{"formula": "wurtzite-kesterite Ag2ZnSiS4", "case": "Hg on the Zn site, sublattice concentration 1/4", "xc": "DD-PBE0", "theoretical largest Eg near the Fermi energy [eV]": 2.745, "theoretical energy of the lowest unoccupied state relative to the highest occupied state [eV]": 2.745, "experimental value": "undoped Ag2ZnSiS4 (Pc): optical gap = 3.28 eV (at an unstated temperature, by diffuse reflectance spectroscopy)"}